compound  space group  case  theory  remark  cell volume per atom [Å³/atom]  observed
LiZrCu4  F-43m  -  PET-OMAD-S (machine-learned potential)  -  13.5  -
RhFe3Hf4  P4/mmm  -  HSE12s  doubtful  17.7  -
Si2H2Cl4  P2_1/c  -  rVV10  -  22.3  -
PtMn  Pmma  -  r²SCAN  -  15.1  PtMn (P4/mmm): volume = 14.66 Å³/atom (diffraction)
CdI3  C2  biaxially strained by +2.4% in the (100) plane  GGA-PBEsol  -  44.8  -
Ga4As3Bi  P-43m  -  GGA-PBEsol  -  25.0  -
Al10Pt2WMoTa2  Fmm2  under an applied pressure of 5 GPa  r²SCAN  -  14.8  -
TiNb2Pb3O9  P-3m1  -  GAM  -  13.5  -
Pb2SnTeO4Br2  Amm2  biaxially strained by +2.4% in the (100) plane  GGA-PBEsol  -  20.3  -
AgCdHgBSe4  I-4  +2% uniaxial strain along [100]  r²SCAN  -  24.1  -
Ag2ScO4  I4_1/a  uniaxial [001] strain of -0.75%  PET-MAD-S 1.6 (machine-learned potential)  -  11.5  -
ZnTa3N  Cmcm  -  GGA-PBEsol  -  14.0  -